First-principles data

DFT-PBEsol gives the (101̄0) surface of Ag-Pd-Au-Sn compound AgPd₂AuSn₂ in P3̄m1 (12.1 Å film) an average distance from each atom to its closest neighbor of 2.702 Å, a distance between the top and bottom atomic planes of the slab of 10.98 Å and a min. internuclear distance of 2.581 Å.

DFT-PBE gives the Pt-In-Sn compound Pt₂In₃Sn in R3m a formation energy per atom of -0.5 eV/atom.

DFT (LDA) gives a Ca₃BN₃(110) slab in P4/mmm (10.1 Å film) an IP of 3.1 eV.

DFT-PBEsol gives the (100) surface of tungsten molybdenum nitride WMoN₂ in Pmm2 (10.0 Å film) a workfunction of 4.4 eV.

DFT-PBE gives alpha-manganese telluride in P6₃/mmc (remark: not the ground state) a V/N of 23 Å3/atom. Measurements on it find a volume of 25.20 Å³/atom (diffraction).

rev-vdW-DF2 gives a sheet of WMoTe4 in Pmma (1 layer) an E_vac − E_CBM of 3.9 eV.

rSCAN predicts that a neutral vacancy on the aluminum sublattice (8-fold site) in Ir-Cu-Al compound IrCu₂Al₃ in Cmmm (24-atom cell, from the pure elements) (remark: doubtful: it includes the strain energy of another functional's geometry) has an energy of formation of 1.3 eV.

SCAN predicts that the cobalt nickel aluminum silicide CoNi₄Al₃Si₂ in Amm2 has a net magnetic moment μ of 0.1 Bohr magnetons per atom.

rev-vdW-DF2 gives a zirconium atom occupying a scandium lattice site in scandium gallium nitride Sc₂GaN₃ in P3̄m1 (1 in 8) a substitution energy E_sub of 0.5 eV.

PBE+D3 gives a free-standing 2D crystal of BiSbSeTe₂ in P2/m (2 layers) a calculated band gap of 0.4 eV.

r²SCAN+SOC gives the (010) surface of AuCuSb in Pmm2 (14.7 Å film) a density of electronic states g(E) within roughly 0.2 eV on either side of the Fermi level of 0.337 states/eV per atom.

DFT (LDA) predicts that a free-standing 2D crystal of WMoS₂Te₂ in Cm (2 layers) has an IP of 5.2 eV.

rev-vdW-DF2 predicts that a free-standing 2D crystal of ScSbSe₂Te in R3m (1 layer) has a formation energy per atom of -0.9 eV/atom.

DFT-PBE predicts that Bi₄Se₂S₃Te in Cm (remark: doubtful: it includes the strain energy of another functional's geometry) has an alloy formation enthalpy from the C2/m parent compounds Bi₄Se₅Te and Bi₄S₅Te of 0.732 meV per atom.

MACE-MPA-0 (machine-learned potential) gives the platinum nickel telluride PtNiTe₂ in R3m a softest optical mode frequency at q = 0 (negative if unstable) of 69.93 cm^-1.

DFT-PBEsol predicts that the rubidium zinc nickel chloride Rb₂ZnNiCl₆ in P3̄m1 has a G_VRH of 5.75 GPa, a modulus of elasticity (Hill average) of 15.67 GPa, a maximum zone-centre vibrational frequency of the computational cell of 276.6 cm^-1, a maximum site-projected spin moment of 1.416 μ_B, an alloy formation enthalpy from the P63/mmc parent compounds RbNiCl₃ and RbZnCl₃ of 1.396 meV per atom and a VRH Poisson's ratio of 0.362.

DFT-r2SCAN gives a phosphorus atom occupying a sulfur lattice site in a sheet of TiSnSSe₃ (1 in 6) (remark: doubtful: it includes the strain energy of another functional's geometry) a substitution energy E_sub of 2.3 eV.

DFT-PBEsol predicts that the (101̄0) surface of tantalum niobium nitride TaNbN₂ in P3̄m1 (10.1 Å film) (remark: doubtful: it includes the strain energy of another functional's geometry) has a surface energy γ of 2.1 J/m2.

DFT (LDA) predicts that a free-standing 2D crystal of tin dioxide in P6₃mc (5 layers) (remark: doubtful) has an E_vac − E_CBM of 7.4 eV. When SnO2 (P42/mnm) is measured, the electron affinity is 4.3 eV.

DFT-PBEsol gives the (100) surface of Ni-Cu compound Ni₂Cu in I4/mmm (3.7 Å film) an average distance from each atom to its closest neighbor of 2.351 Å, a distance between the top and bottom atomic planes of the slab of 2.484 Å and a min. internuclear distance of 2.250 Å.

PET-OMAD-S (machine-learned potential) predicts that ZrTi7N4 in Amm2 has a V/N of 12 Å3/atom.

DFT-PBE gives a hafnium titanate(001) slab in P2/c (10.2 Å film) an IP of 6.1 eV.

BLYP gives a neutral vacancy on the gold sublattice in Au-Zn compound AuZn in P6₃/mmc (32-atom cell, Au-rich) (remark: doubtful: it includes the strain energy of another functional's geometry) an energy of formation of -0.1 eV.

optB88-vdW gives the (11-20) surface of Mg2Zn2S3Se in P3m1 (9.9 Å film) a calculated smallest direct gap of 2.687 eV.

PBE+D3(BJ) gives a sheet of TaMoSe4 in C2/m (2 layers) a cleavage energy of 0.6 J/m2.

PBE+rVV10L predicts that bismuth telluride in R3̄m has a V/N of 35 Å3/atom. Measurements on Bi2Te3 (R-3m) find a volume of 33.87 Å³/atom (diffraction).

vdW-DF gives a gallium atom occupying a tin lattice site in t-barium tetrafluorostannate (1 in 4) a total spin magnetic moment of the cell of 1 μ_B and a maximum site-projected spin moment of 0.579 μ_B.

DFT-PBE gives a boron atom occupying an aluminum lattice site (next to 5 Al and 7 Cu) in Cu-Al compound Cu₃Al₄ in C2/m (1 in 20) a substitution energy E_sub of 1.7 eV.

PBE0@PBE predicts that a thin (100)-oriented layer of GeSiN₂O (about 10 Å thick (on the ordered crystal's own axes), with P for the outermost N) has a calculated smallest direct gap of 3.732 eV.

AM05 gives a neutral indium-on-scandium antisite in scandium indium nitride ScInN₂ in R3̄m (28-atom cell) a calculated width of the largest electronic gap close to EF of 1.820 eV and a calculated occupied-unoccupied gap of 1.820 eV.

MACE-MPA-0 (machine-learned potential) predicts that the Fe-Co-Ni compound Fe₃Co₂Ni in Cmmm (remark: doubtful: it relaxed to a cell whose proportions differ from the given one's by over 8%) has a bulk modulus K of 193 GPa.

DFT-PBE gives the neutral chlorine self-interstitial in vacancy-ordered double perovskite cesium hexachloromolybdate(IV) (36-atom cell) a total spin magnetic moment of the cell of 7 μ_B and a maximum site-projected spin moment of 1.389 μ_B.